compound	space group	case	method	remark	result	experimental value
C26H12S8	P-1	-	rVV10	doubtful: the cell may not be fully relaxed	calculated electronic band gap 1.40 eV	-
CaRu2S5O	Cm	+1% uniaxial strain along [100]	DFT-PBEsol	-	mean density of states in a window of roughly ±0.2 eV centred on EF 0.364 states/eV per atom; strain energy 0.426 meV/atom; uniaxial normal stress (compression negative) 0.927 GPa	-
LaBaNaBr6	P3, #143	biaxial ε∥ = -0.5%, (0001) plane	DFT-HSE06	-	calculated electronic band gap 5.21 eV	-
C10H15N3O8	P1	-	rVV10	-	atomic volume 8.5 Å^3/atom	volume 8.78 Å³/atom (291 K, diffraction)
CuAu2Co2Sb	P-6m2, #187	-	DFT-HSE06	doubtful: it includes the strain energy of another functional's geometry	formation energy per atom 0.14 eV/atom	-
ordered In0.25Al0.75P	Amm2, #38	biaxial ε∥ = +2%, (100) plane	r2SCAN0	-	calculated direct gap Eg,dir 2.877 eV	-
Ir4V2Ti2ScY	C222, #21	biaxial ε∥ = -4.5%, (001) plane	DFT-PBEsol	-	mean density of states in a window of roughly ±0.2 eV centred on EF 0.627 states/eV per atom; strain energy 56.87 meV/atom; average in-plane stress (tensile positive) -11.17 GPa	-
Bi2Mg3S2Cl8	C2/m, #12	-	SevenNet-l3i5+D3(BJ) (machine-learned potential)	-	Voigt–Reuss–Hill shear modulus 10.57 GPa; VRH-averaged elastic modulus E 28.46 GPa; Poisson's ratio (Voigt–Reuss–Hill average) 0.346; longitudinal wave velocity of the polycrystalline aggregate 3.450 km/s; isotropic aggregate VS 1.672 km/s; Debye temperature from elastic wave velocities 192.5 K	-